Computed values

Formula; Symmetry; System; measured; Functional; Remark; Result
ReMo3S6Se2; Cm; -1.5% equibiaxial strain in (100); -; GFN1-xTB (tight binding); -; density of states within about 0.4 eV of the Fermi level 0.243 states/eV per atom
VHfS4; -; freestanding sheet; -; MS2; -; magnetic moment 0.17 μB per atom
Ba2HfZrO6; P4/mmm; on the lattice of Pb2HfZrO6; -; AM05; doubtful; hole mass (harmonic mean over directions) 1.200 m_e
hexagonal La2O3; P-3m1; +1.5% [1-100] uniaxial strain, lateral dimensions fixed; -; GGA-PBEsol; -; "mean distance to the nearest neighbour 2.430 Å; shortest distance from O to its first shell of neighbours 2.362 Å; longest distance from O to its first shell of neighbours 2.738 Å"
rutile-type MnF2; -; -; bulk modulus 88 GPa; GGA-PBEsol; doubtful; bulk modulus 97 GPa
B2NP; P-6m2; -; -; rev-vdW-DF2; -; lowest optical phonon at the zone centre (negative if imaginary) -222.4 cm⁻¹
TaSbO5; I4mm; at a pressure of 12 GPa; -; MACE-MPA-0 (machine-learned potential); -; volume 17.3 Å³ per atom
Ni5Pt2; R-3m; FM state; -; GGA-PBEsol; -; "lattice constant a 2.608 Å; lattice constant c 42.97 Å; density 13.46 g/cm³; mean distance to the nearest neighbour 2.477 Å"
Zn5Se2Te3; R3m; -; -; GGA-PBE; -; electron effective mass 0.08 electron masses
Al2Zr4CO; P-3m1; -; -; optB88-vdW; -; density of states within about 0.4 eV of the Fermi level 0.456 states/eV per atom
cubic PbHfO3; Pm-3m; -; -; r²SCAN+SOC; -; electron effective mass 0.30 electron masses
zinc-blende CuCl; F-43m; -1.5% biaxial strain in the (110) plane; unstrained CuCl (F-43m): band gap 3.4 eV (direct); revPBE; -; calculated band gap 0.63 eV